rock-salt CTi, pressurized to 6 GPa / r²SCAN (remark: without LO-TO splitting) / ω_max(Γ): 532 cm-1
GeHgTe2 [R-3m, no. 166] / GGA-PBE (remark: without LO-TO splitting) / ω_max(Γ): 138 cm-1
O2Zr [P4_2/nmc, no. 137], +0.5% [110] uniaxial strain / GGA-PBE (remark: without LO-TO splitting) / ω_max(Γ): 616 cm-1 [expt.: unstrained O2Zr (tetragonal, P42/nmc): highest zone-centre phonon = 648 cm⁻¹ (powder, Raman spectroscopy)]
cubic CdS [F-43m, no. 216] / TPSS (remark: without LO-TO splitting) / ω_max(Γ): 219 cm-1 [expt.: CdS (F-43m): highest zone-centre phonon = 246 cm⁻¹ (film, 4.1 nm, 100 K, in situ resonant Raman)]
AgNaSc2Te4 [P4/mmm, no. 123] / r²SCAN (remark: without LO-TO splitting) / ω_max(Γ): 237 cm-1
HgS2Zn [P3m1, no. 156] / PET-OMat-S (machine-learned potential) (remark: without LO-TO splitting) / ω_max(Γ): 308 cm-1
HgMgTe2 [R3m, no. 160] / GGA-PBEsol (remark: without LO-TO splitting) / ω_max(Γ): 243 cm-1
AsIn3PSb [P3m1, no. 156] / GGA-PBEsol (remark: without LO-TO splitting) / ω_max(Γ): 293 cm-1